{"formula": "thortveitite-type Co2P2O7", "case": "parallel spin configuration", "xc": "LDA", "average DOS within approximately ±0.4 eV of the Fermi level [states/eV per atom]": 0.600, "spin polarization near the Fermi level [%]": -97.71, "maximum spin magnetic moment on a single atom [μB]": 2.572}
{"formula": "rhombohedral MoVS2Se2", "sg": "R3m, rhombohedral", "case": "-2.4% biaxial strain parallel to (0001), zero out-of-plane strain", "xc": "r2SCAN+D3(BJ)", "average DOS within approximately ±0.2 eV of the Fermi level [states/eV per atom]": 0.131, "spin polarization near the Fermi level [%]": -59.16, "maximum spin magnetic moment on a single atom [μB]": 0.961, "strain-induced change in total energy [meV atom⁻¹]": 17.41, "direction-averaged in-plane stress σip (positive for tension) [GPa]": -6.332}
{"formula": "rhombohedral AlLaP2O6", "sg": "R-3m, rhombohedral", "case": "at the lattice parameters of LaAlB2O6", "xc": "HSE06+BSE", "remark": "doubtful", "binding energy of the lowest zero-momentum exciton [eV]": 0.926, "lowest dipole-allowed exciton energy [eV]": 4.337, "refractive index at 589 nm including excitonic effects": 2.214}
{"formula": "hexagonal GaFeO3", "sg": "P6_3/mmc, hexagonal", "case": "90° spiral magnetic order", "xc": "LDA+U", "magnetic moment [Bohr magnetons per atom]": 0.00, "experiment": "GaFeO3 (orthorhombic Pc2_1n, Pna21): saturation moment per atom 0.09 μB (ceramic, 5 K, vibrating sample magnetometry)"}
{"formula": "B2 LaSb", "xc": "rSCAN", "average DOS within approximately ±0.2 eV of the Fermi level [states/eV per atom]": 0.535, "⟨vF⟩ [10⁵ m/s]": 3.602}
{"formula": "bcc Ta", "xc": "BEEF-vdW", "computed bandgap [eV]": 0.00, "experiment": "band gap 0 eV (a metal, no gap)"}
{"formula": "Ca3Ag2Sn", "sg": "P4/mmm", "xc": "PBEsol", "remark": "doubtful", "shear sound speed (polycrystalline) [km s⁻¹]": 2.182, "Debye temperature derived from elastic moduli [K]": 246.9}
{"formula": "tetragonal GaSc5N6", "sg": "P4/mmm, tetragonal", "xc": "HSE06", "computed min. direct gap [eV]": 1.099}
{"formula": "tetragonal Ge4SnS3Se2", "sg": "I4/mmm, tetragonal", "case": "at 1 GPa", "xc": "r2SCAN", "unit-cell parameter a [Å]": 3.927, "lattice constant c [Å]": 28.05, "crystal density [g/cm^3]": 5.093, "mean nearest-neighbour distance [Å]": 2.610, "mean bond length between the Ge site and its 6 nearest neighbours [Å]": 2.773}
{"formula": "rhombohedral ZnNi2Mn", "sg": "R-3m, rhombohedral", "case": "at the lattice parameters of MnIr2Zn", "xc": "PBEsol+DMFT", "largest lasting magnetic moment of any d shell in the paramagnetic regime [μB]": 3.722, "maximum equal-time d-shell moment [μB]": 3.831}
{"formula": "tetragonal Ru3WNbV", "sg": "P4mm, tetragonal", "case": "at the lattice parameters of TaNbWRu3", "xc": "PBEsol", "average DOS within approximately ±0.2 eV of the Fermi level [states/eV per atom]": 0.977}
{"formula": "tetragonal SnAuPd2", "sg": "P4/mmm, tetragonal", "xc": "PBEsol", "mean atomic volume [Å³/atom]": 16.5}